Calculated properties

Calculations on the (100) surface of matlockite-type BaFCl [P4/nmm] (8.9 Å film) with PET-MAD-S 1.6 (machine-learned potential) yield a surface energy of 0.49 J/m2. With LDA, we obtain for a neutral nitrogen vacancy defect in Zr4Al2CN [P-3m1, no. 164] (pure-element reservoirs, 32-atom supercell) (remark: doubtful: it includes the strain energy of another functional's geometry) a defect formation energy of 5.51 eV. With PBE, we obtain for Hf2SnS3Se3 [Cm, no. 8] (remark: doubtful: the gap is so narrow that the bands may be inverted) a mean electron mass of 0.50 m_e. With PBEsol, we obtain for NiFe [C2/m, no. 12] a lattice constant a of 8.198 Å, a lattice constant b of 2.477 Å, a lattice constant c of 4.322 Å, a density of 8.803 g/cm³, a mean distance to the nearest neighbour of 2.425 Å and a β of the conventional cell of 100.1 °. Experiment gives NiFe (tetrataenite, P4/mmm) a density of 8.28 g/cm³. Calculations on the (110) HfZrZn surface [I4mm, no. 107] (thickness t = 6.8 Å) with PBEsol yield a mean distance to the nearest neighbour of 2.784 Å, a distance between the film's outermost nuclei of 4.713 Å and a shortest distance between two atoms of 2.703 Å. With r2SCAN, we obtain for NaBeAs [P63/mmc, no. 194] a volume of 18.8 Å³/atom. Measurements on NaBeAs (P63/mmc) find a volume of 18.85 Å³/atom (diffraction). Calculations on TaW2Mo [C2/c] with r2SCAN+rVV10 (remark: doubtful) yield a density of states within about 0.2 eV of the Fermi level of 0.364 states/eV per atom. With PBEsol, we obtain for ordered In0.125Ga0.625Al0.25P [I-4, no. 82] an energy of formation of -0.42 eV/atom.